First-principles data

## TaNb (Cmmm), in the unit cell of NbMo
DFT (LDA) results
N(E) within ~0.2 eV of E_F: 1.340 states/eV per atom
⟨v_F⟩: 5.612 10⁵ m/s

## BaSr2Bi2O6 (I4/mmm)
GW (G₀W₀@r2SCAN) results
computed band gap: 1.33 eV

## ZnN6 (C2), at a pressure of 2 GPa
DFT-HSE06 results
computed smallest valence-to-conduction band gap at the same k-point: 4.533 eV
median energy of optical excitations: 7.148 eV

## 21H-SiC, under biaxial strain of -3% in the (0001) plane
r2SCAN+D3(BJ) results
average volume per atom: 9.7 Å^3/atom
observed: unstrained SiC (24-layer polytype, R3m): volume = 10.37 Å³/atom (diffraction)

## Li4NCl (R-3m), under biaxial strain of +3% in the (10-10) plane
DFT-PBEsol results
lattice parameter along the a axis: 3.610 Å
cell length c: 20.21 Å
density ρ: 1.653 g/cm³
nearest-neighbor distance averaged over all atoms: 2.075 Å
minimum first-shell distance around Li: 1.935 Å
first-shell Li bond distance (max.): 2.158 Å
observed: unstrained Li4NCl (R-3m): a = 3.661, c = 19.743 Å (powder X-ray diffraction)

## SnNiPd2 (P4/mmm)
DFT-r2SCAN results
⟨v_F⟩: 1.808 10⁵ m/s
Hill-averaged shear modulus G_H: 68.74 GPa
Young's modulus E in the Hill approximation: 182.1 GPa
single-crystal elastic constant C11: 238.7 GPa
single-crystal elastic constant C12: 143.7 GPa
single-crystal elastic constant C13: 135.3 GPa

## MnCrSc2CSi2 (Cm), Cm ordered phase, 100% dissimilar pairs
DFT-PBEsol results
N(E) within ~0.4 eV of E_F: 0.605 states/eV per atom
electron spin polarization in an energy window around E_F: 3.63 %
maximum spin magnetic moment on a single atom: 0.469 μ_B

## FeIrMnGa (F-43m)
TM results
ΔE_f: -0.24 eV per atom